When In4BN4As (R3m) is calculated with EV93, the density of states N(E) averaged over approximately EF ± 0.2 eV is 0.162 states/eV per atom.
We ran PET-OMAD-S (machine-learned potential) on Ga2Ir4Sr4SiGe (I4mm) and found that its volume per atom is 22.6 Å^3/atom.
When Li4CuBr5 (R3m) is calculated with HSE06 hybrid DFT, the a-axis lattice constant is 4.118 Å, the lattice parameter c is 50.48 Å, the crystallographic density Dx is 3.298 g cm⁻³, the mean nearest-neighbor separation is 2.516 Å, the shortest center-to-vertex distance in the Cu coordination polyhedron is 2.484 Å and the largest Cu–ligand distance in the first coordination shell is 2.501 Å.
When CsRbNiH4 (I-4m2) (on the lattice of CsRbPdH4) is calculated with B1WC, the theoretical electronic band gap is 2.67 eV.
When Cd3V (Pm-3m) is calculated with GGA-PBEsol, the elastic stiffness c12 is 58.37 GPa, the elastic stiffness c44 is 51.32 GPa, the largest on-site spin moment is 2.304 μ_B, the Poisson's ratio (Hill) is 0.332, the polycrystalline P-wave velocity is 3.327 km/s and the transverse wave speed cT in a polycrystalline solid is 1.670 km/s.
We ran GGA-PBEsol on SrCaY4O8 (F-43m) (-2.4% biaxial strain in the (001) plane, other dimensions held) and found that its strain energy is 15.75 meV/atom and its direction-averaged in-plane stress σip (positive for tension) is -6.708 GPa.
When Ir3Si2 (P-3m1) (-2% biaxial strain parallel to (0001)) is calculated with vdW-DF3-opt1, the density of states N(E) averaged over approximately EF ± 0.2 eV is 0.210 states/eV per atom, the strain energy is 11.50 meV/atom and the direction-averaged in-plane stress σip (positive for tension) is -6.091 GPa.
We ran r2SCAN meta-GGA on PdPtSi2 (P2_1/m) and found that its density of states N(E) averaged over approximately EF ± 0.2 eV is 0.229 states/eV per atom.
We ran PET-OMat-S (machine-learned potential) on AlHgZr2 (Cmmm) (remark: without LO-TO splitting) and found that its highest-frequency Γ mode without LO–TO splitting is 255 cm⁻¹.
We ran rev-vdW-DF2 on As2Se3 (arsenic(III) selenide) (C2/m) (uniaxial [010] strain of -2%) and found that its volume per atom is 23.8 Å^3/atom. When unstrained As2Se3 (C2/m) is measured, the volume is 23.13 Å³/atom (diffraction).
We ran r2SCAN meta-GGA on AgLi5S4 (C2/m) and found that its CBM effective mass is 0.52 m₀.
We ran r2SCAN+rVV10 on Sn3TiSe8 (P-3m1) (remark: doubtful: the gap is so narrow that the bands may be inverted) and found that its hole conductivity effective mass (directional harmonic mean) is 0.702 m₀.
When ScAl4N5 (Immm) (-3.6% biaxial strain in the (001) plane) is calculated with M11, the reflectivity at 589 nm is 9.790 %, the refractive index n (λ = 589 nm) is 1.911, the absorption index k at 589 nm is 0.000, the refractive index n (λ = 193 nm) is 2.029 and the absorption index k at 193 nm is 0.000. As measured, Al0.8Sc0.2N (wurtzite, P63mc) has a refractive index of 2.124 (film, at 1550 nm, in the basal plane, prism coupling).
When In4Mg4Ge (Cm) is calculated with PET-OMAD-S (machine-learned potential), the lowest zone-center optical phonon frequency (negative if imaginary) is 30.94 cm⁻¹.
When VAlMg2O6 (R3) is calculated with GGA-PBEsol (remark: doubtful), the CBM effective mass is 1.95 m₀.
We ran HSE06 hybrid DFT on Hg2SnPb2Se5 (R3m) and found that its theoretical electronic band gap is 0.00 eV.
We ran r2SCAN meta-GGA on KGaS2 (potassium gallium disulfide) (I-42d) and found that its theoretical Eg (direct) is 3.155 eV.
We ran PET-OMAD-S (machine-learned potential) on Sr3BaSeTe3 (Amm2) (+2% biaxial strain parallel to (010)) and found that its strain energy is 7.567 meV/atom and its direction-averaged in-plane stress σip (positive for tension) is 1.614 GPa.
We ran r2SCAN+rVV10 on C3H3BrN2O3 (P2_1/m) (+0.5% biaxial strain parallel to (001)) (remark: doubtful) and found that its hole conductivity effective mass (directional harmonic mean) is 2.716 m₀.
We ran B1WC on V2CoIrSi2 (P-4m2) (-2% uniaxial strain along [110]) and found that its theoretical Eg (direct) is 1.345 eV.
When InFe2Y2 (Cmmm) (-1.6% biaxial strain parallel to (010)) is calculated with r2SCAN+rVV10, the density of states N(E) averaged over approximately EF ± 0.2 eV is 0.801 states/eV per atom, the strain energy is 5.117 meV/atom and the direction-averaged in-plane stress σip (positive for tension) is -2.543 GPa.
We ran PET-OMAD-S (machine-learned potential) on MoTa2Si2C5 (P3m1) (P3m1-ordered, unlike-pair fraction 21%) and found that its volume per atom is 12.3 Å^3/atom.
When HgScCsF6 (P312) is calculated with DFT-LDA, the volume per atom is 18.2 Å^3/atom.
When Pt2Zr2O (P4/mmm) is calculated with SevenNet-0 (machine-learned potential), the K0 is 286 GPa.